{"compound": "CuMgKSe2", "space_group": "P2/c", "method": "HSE06", "theoretical band gap E_g [eV]": 3.27}
{"compound": "Cu2GeO3", "space_group": "Cm", "method": "HSE06", "ΔH_f [eV per atom]": -0.83}
{"compound": "HfTa2C", "space_group": "P63/mmc", "system": "at 15 GPa", "method": "r2SCAN+SOC", "V/N [Å3/atom]": 14.9}
{"compound": "bromoform (CHBr3)", "space_group": "P63", "system": "at 1.5 GPa", "method": "LDA", "remark": "without LO-TO splitting", "ω_max(Γ) [cm^-1]": 3123}
{"compound": "pyrite-type NiP2", "method": "rSCAN", "V/N [Å3/atom]": 13.4, "lab value": "NiP2 (C2/c): volume = 14.50 Å³/atom (diffraction)"}
{"compound": "MgHf2C", "space_group": "R3m", "method": "r2SCAN", "V/N [Å3/atom]": 18.2}
{"compound": "YCrO3", "space_group": "Pnma", "system": "+1.6% uniaxial strain along [100], other dimensions held", "method": "r2SCAN", "remark": "not the ground state; doubtful: the result may have an error that comes from the set-up or the analysis", "electron effective mass m* [m_e]": 1.59}
{"compound": "TlLuTe2", "space_group": "P63/mmc", "method": "r2SCAN", "harmonic average of the effective mass of holes over crystal directions [m_e]": 0.231, "G_VRH [GPa]": 20.19, "E_Hill [GPa]": 50.69, "single-crystal elastic constant C11 [GPa]": 59.80, "single-crystal elastic constant C12 [GPa]": 20.59}
{"compound": "SrMoO3", "space_group": "Imma", "method": "HSE03", "theoretical band gap E_g [eV]": 0.00}
{"compound": "LaLuCu2Ni2", "space_group": "P-3m1", "method": "r2SCAN", "ΔH_f [eV per atom]": -0.27}
{"compound": "BaMgAg2Nb2O8", "space_group": "P-3", "method": "r2SCAN", "theoretical band gap E_g [eV]": 2.89}
{"compound": "Pd4Pt2La2B", "space_group": "I4/mmm", "system": "-1% biaxial strain in the (001) plane", "method": "r2SCAN", "out-of-plane strain ε_⊥ for the (001) orientation [%]": 1.104}